Simulation summary

compound & symmetry & case & expt. & theory & remark & result \\
\hline
Ru3 Si2 Y1 & P6/mmm, no. 191 & +2% biaxial strain in the (10-10) plane, other dimensions held & - & optB88-vdW & - & theoretical band gap 0.00 eV \\
wurtzite cadmium selenide & P6$_{3}$mc, no. 186 & -2.4% uniaxial strain along [1-100] & unstrained CdSe (P63mc): volume 28.05 Å³/atom (diffraction) & MACE-MPA-0+D3(BJ) (machine-learned potential) & - & volume 28.8 Å³/atom \\
As2 Sc3 Se1 & P-3m1, no. 164 & +0.5% uniaxial strain along [11-20] & - & r2SCAN meta-GGA & - & volume 20.7 Å³/atom \\
N1 Ti1 Y3 & Pm-3m, no. 221 & - & - & DFT-LDA & doubtful & net magnetic moment 0.33 μB/atom \\
Ge1 O8 Zr3 & I-42m, no. 121 & +1.6% uniaxial strain along [001], other dimensions held & - & rigid-ion Morse (force field) & - & energy relative to the unstrained cell 3.690 meV/atom; uniaxial stress, positive in tension 6.460 GPa \\
Al1 In5 P4 Sb2 & Cm, no. 8 & -1% uniaxial strain along [010] & - & r2SCAN meta-GGA & - & longest distance from Sb to its first shell of neighbours 2.831 Å; mean transverse strain 0.259 % \\
GdSn3 & P4/mmm & -0.5% uniaxial strain along [110] & - & r2SCAN meta-GGA & - & density of states within about 0.4 eV of the Fermi level 0.500 states/eV per atom; largest spin moment on one atom 7.186 μB; energy relative to the unstrained cell 0.074 meV/atom; uniaxial stress, positive in tension -0.236 GPa \\
Mn5 Rh1 & Amm2, no. 38 & - & - & SevenNet-0 (machine-learned potential) & - & formation energy -0.03 eV/atom \\
Se8 Ti1 Zr3 & Cmmm, no. 65 & - & - & HSE06 hybrid DFT & - & theoretical band gap 0.49 eV \\
dibarium trisilicate (Ba$_{2}$Si$_{3}$O$_{8}$) & P2$_{1}$, no. 4 & +1.5% biaxial strain in the (001) plane, other dimensions held & - & HSEsol+SOC & doubtful & hole mass (harmonic mean over directions) 5.229 m_e \\
Ca2 Sn2 Zn1 & C2/m, no. 12 & - & - & SG4 & - & volume 25.7 Å³/atom \\
Al2PAs & R3m & -1.6% biaxial strain in the (10-10) plane & - & PET-OMAD-S (machine-learned potential) & - & energy relative to the unstrained cell 5.216 meV/atom; mean in-plane stress, positive in tension -2.396 GPa \\
MnCoPd2Ni2 & P2/m & - & - & HSE06 hybrid DFT & - & density of states within about 0.2 eV of the Fermi level 0.217 states/eV per atom; spin polarisation near the Fermi level -13.30 %; largest spin moment on one atom 4.127 μB \\
Al1 Mn3 Te6 & Pm, no. 6 & at 4.5 GPa & - & DFT-LDA & - & density of states within about 0.2 eV of the Fermi level 0.576 states/eV per atom; spin polarisation near the Fermi level -24.45 %; largest spin moment on one atom 3.058 μB \\
PbSn2HgSe4 & Cmmm & - & - & r2SCAN meta-GGA & - & volume 26.8 Å³/atom \\
Au1 Bi1 Pb1 & F-43m, no. 216 & - & - & HSE06 hybrid DFT & doubtful: the k-mesh, or the interpolation on it, may be too coarse & mean Fermi velocity 8.949 10⁵ m/s \\
Ag5 Al2 & I4/mmm, no. 139 & - & - & MS0 & - & theoretical band gap 0.00 eV \\
Al2GeS & I-42d & at 4 GPa & - & HSE06 hybrid DFT & - & change in volume -5.086 % \\
B1 Co6 Hf2 & Fm-3m, no. 225 & +1.5% biaxial strain in the (001) plane & - & MACE-MPA-0 (machine-learned potential) & - & volume 12.2 Å³/atom \\
Mn2 Se6 Ti1 & P-3m1, no. 164 & - & - & rev-vdW-DF2 & - & density of states within about 0.2 eV of the Fermi level 0.501 states/eV per atom; spin polarisation near the Fermi level -25.86 %; largest spin moment on one atom 2.810 μB; magnetocrystalline anisotropy (positive for an easy axis) 0.185 meV/atom; magnetocrystalline anisotropy per volume (positive for an easy axis) 1.454 MJ/m³; orbital moment of the most magnetic element 0.032 μB \\
CdO & Fm-3m & +1% biaxial strain in the (110) plane & unstrained CdO (Fm-3m): volume 12.94 Å³/atom (diffraction) & r²SCAN-L & - & volume 13.4 Å³/atom \\
C$_{4}$H$_{6}$N$_{2}$Se$_{3}$ & P2$_{1}$/c, no. 14 & on the lattice of C4H6N2S3 & - & mBEEF & - & hole mass (harmonic mean over directions) 2.898 m_e \\
TaSiC2 & P-4m2 & - & - & DFT (PBEsol) & - & density of states within about 0.2 eV of the Fermi level 0.510 states/eV per atom; mean Fermi velocity 4.147 10⁵ m/s \\
Cu1 Ga2 P1 S2 & I-4m2, no. 119 & +4.5% uniaxial strain along [001], other dimensions held & - & HSE06 hybrid DFT & - & mean distance to the nearest neighbour 2.358 Å; shortest distance from S to its first shell of neighbours 2.349 Å; longest distance from S to its first shell of neighbours 2.381 Å \\